Calculated properties

Ca2CdSbBi in No. 36 was studied in r²SCAN, where its lattice parameter along the a axis equals 4.680 Å, its b equals 17.76 Å and its unit-cell parameter c equals 7.341 Å.
Within GGA-PBEsol, URuSi in No. 62 (remark: doubtful: the cells may be in different spin or electronic states, so their differences needn't come from the stated change) is found to have a lattice parameter along the a axis of 7.385 Å, a b of 3.767 Å and a unit-cell parameter c of 6.989 Å.
Within r²SCAN, Cd_Li in Li2MnBr4 in No. 65 (1 of 8 replaced) is found to have a lattice parameter along the a axis of 7.976 Å, a b of 11.20 Å, a unit-cell parameter c of 3.909 Å, a mean distance between the dopant and its 6 nearest neighbours of 2.975 Å and a change in cell volume per atom of 4.763 %.
Cl_Te (site 1 of 3) in Sr6SeTe5 in No. 12 (1 of 15 replaced) was studied in r²SCAN, where its lattice parameter along the a axis equals 8.097 Å, its b equals 13.99 Å, its unit-cell parameter c equals 8.096 Å, its mean distance between the dopant and its 6 nearest neighbours equals 3.355 Å and its change in cell volume per atom equals -1.507 %.
Within r²SCAN, Mo substituting for Ge (site 1 of 3) in IrGe4 in P3121 (1 in 24) is found to have a lattice parameter along the a axis of 6.256 Å, a unit-cell parameter c of 7.749 Å, a mean distance between the dopant and its 9 nearest neighbours of 2.692 Å and a change in cell volume per atom of -0.183 %.
L10 AuCu in P4/mmm was studied in GGA-PBEsol, where its lattice parameter along the a axis equals 2.841 Å and its unit-cell parameter c equals 3.518 Å. Experimentally, it has a = 2.8, c = 3.67 Å (diffraction).
Within GGA-PBEsol, S substituting for N in UNCl in P4/nmm (1 in 8) is found to have a lattice parameter along the a axis of 3.907 Å, a unit-cell parameter c of 6.862 Å, a mean distance between the dopant and its 4 nearest neighbours of 2.502 Å and a change in cell volume per atom of 3.282 %.
Rh3Cu in No. 139 was studied in r²SCAN, where its lattice parameter along the a axis equals 3.748 Å and its unit-cell parameter c equals 15.13 Å.
Within GGA-PBEsol, Sn substituting for Bi in GdBi2O4Cl in P4/mmm (under -3% of biaxial strain in the (001) plane, 25% Sn) is found to have a lattice parameter along the a axis of 3.751 Å, a unit-cell parameter c of 8.956 Å, a mean distance between the dopant and its 4 nearest neighbours of 2.106 Å and a change in cell volume per atom of -1.410 %.
Within r²SCAN+rVV10, Mo4S2Se3Te3 in No. 1 is found to have a lattice parameter along the a axis of 3.356 Å, a b of 5.779 Å and a unit-cell parameter c of 13.96 Å.
Within r²SCAN, Hf_Zr (site 1 of 2) in Zr3TiO8 in No. 65 (1 of 6 replaced) is found to have a lattice parameter along the a axis of 6.772 Å, a b of 6.787 Å, a unit-cell parameter c of 6.365 Å, a mean distance between the dopant and its 6 nearest neighbours of 2.083 Å and a change in cell volume per atom of -0.307 %.
Na_Si in zinc orthosilicate in No. 122 (1 of 6 replaced) was studied in r²SCAN, where its lattice parameter along the a axis equals 7.008 Å, its unit-cell parameter c equals 6.673 Å, its mean distance between the dopant and its 4 nearest neighbours equals 2.140 Å and its change in cell volume per atom equals 3.475 %.
Ba2AgIn2 in No. 12 was studied in r²SCAN, where its lattice parameter along the a axis equals 12.86 Å, its b equals 5.311 Å and its unit-cell parameter c equals 10.30 Å.
La7In in No. 225 was studied in r²SCAN, where its lattice parameter along the a axis equals 10.31 Å.
Within r²SCAN, Re replacing Sn in SnCaO$_3$ in R-3 (1 in 8) is found to have a lattice parameter along the a axis of 5.499 Å, a unit-cell parameter c of 15.26 Å, a mean distance between the dopant and its 6 nearest neighbours of 2.046 Å and a change in cell volume per atom of -0.398 %.
potassium iodate in No. 146 was studied in r²SCAN, where its lattice parameter along the a axis equals 12.57 Å and its unit-cell parameter c equals 7.797 Å.
Cu_Ge in thortveitite-type scandium digermanate in No. 12 (25% Cu doping) was studied in HSE06, where its lattice parameter along the a axis equals 6.455 Å, its b equals 8.817 Å, its unit-cell parameter c equals 4.934 Å, its mean distance between the dopant and its 4 nearest neighbours equals 1.804 Å and its change in cell volume per atom equals 0.028 %.
Sc4Pt2NiZn in No. 166 was studied in r²SCAN, where its lattice parameter along the a axis equals 4.613 Å and its unit-cell parameter c equals 22.59 Å.
Within r²SCAN, Al_Zn in AuZnGe in No. 216 (1 of 8 replaced) is found to have a lattice parameter along the a axis of 6.074 Å, a mean distance between the dopant and its 4 nearest neighbours of 2.596 Å and a change in cell volume per atom of -0.086 %.
BaInAlTe4 in P4/nbm was studied in HSE06, where its lattice parameter along the a axis equals 8.691 Å, its unit-cell parameter c equals 7.041 Å, its density ρ equals 4.931 g/cm^3, its mean nearest-neighbor separation equals 2.806 Å and its shortest interatomic distance equals 2.643 Å.
Within GGA-PBEsol, Ti5Co6Zn in No. 71 is found to have a lattice parameter along the a axis of 4.121 Å, a b of 5.850 Å, a unit-cell parameter c of 12.37 Å, a density ρ of 7.329 g/cm^3, a mean nearest-neighbor separation of 2.494 Å and a shortest interatomic distance of 2.483 Å.
Within r²SCAN, W_Hf (site 2 of 2) in Hf3Ta4C7 in No. 2 (1 of 6 replaced) is found to have a lattice parameter along the a axis of 3.189 Å, a b of 5.527 Å, a unit-cell parameter c of 9.563 Å, a mean distance between the dopant and its 6 nearest neighbours of 2.252 Å and a change in cell volume per atom of -1.345 %.
Cd2BiAsO6 in No. 36 was studied in r²SCAN, where its lattice parameter along the a axis equals 8.659 Å, its b equals 11.97 Å and its unit-cell parameter c equals 5.463 Å.
Within r²SCAN, Cl substituting for S in CrS2 in Pa-3 (12.5% Cl) is found to have a lattice parameter along the a axis of 5.821 Å, a mean distance between the dopant and its 4 nearest neighbours of 2.565 Å and a change in cell volume per atom of 2.893 %.
Within r²SCAN, MgSc4PdCu2 in No. 166 is found to have a lattice parameter along the a axis of 4.705 Å and a unit-cell parameter c of 23.24 Å.
Within HSE06, La2Zr2O5Te2 in No. 139 is found to have a lattice parameter along the a axis of 4.095 Å, a unit-cell parameter c of 27.56 Å, a density ρ of 5.718 g/cm^3, a mean nearest-neighbor separation of 2.349 Å and a shortest interatomic distance of 1.940 Å.
Within r²SCAN+D3(BJ), P_S (site 4 of 8) in ZrSn3S8 in No. 156 (1 of 24 replaced) is found to have a lattice parameter along the a axis of 3.679 Å, a unit-cell parameter c of 23.55 Å, a mean distance between the dopant and its 3 nearest neighbours of 2.568 Å and a change in cell volume per atom of -0.035 %.
F substituting for O (3-fold site) in CaPt2AuO6 in C2/m (1 in 18) was studied in GGA-PBEsol, where its lattice parameter along the a axis equals 7.184 Å, its b equals 10.20 Å, its unit-cell parameter c equals 3.367 Å, its mean distance between the dopant and its 3 nearest neighbours equals 2.156 Å and its change in cell volume per atom equals 1.316 %.
Within r²SCAN, In6Ga2As5Sb3 in No. 8 is found to have a lattice parameter along the a axis of 28.62 Å, a b of 4.367 Å and a unit-cell parameter c of 7.557 Å.
K_Sr (next to 4 Rh and 4 Si) in Sr2Rh2GeSi in No. 99 (1 of 8 replaced) was studied in GGA-PBEsol, where its lattice parameter along the a axis equals 4.098 Å, its unit-cell parameter c equals 8.551 Å, its mean distance between the dopant and its 8 nearest neighbours equals 3.433 Å and its change in cell volume per atom equals 1.449 %.
BaMg11Zn in No. 2 was studied in r²SCAN, where its lattice parameter along the a axis equals 5.835 Å, its b equals 7.901 Å and its unit-cell parameter c equals 7.914 Å.
S_O (5-fold site) in Ruddlesden–Popper NaPrTiO4 (12.5% S doping) was studied in GGA-PBEsol, where its lattice parameter along the a axis equals 3.758 Å, its unit-cell parameter c equals 13.60 Å, its mean distance between the dopant and the closest atom equals 2.730 Å and its change in cell volume per atom equals 8.068 %.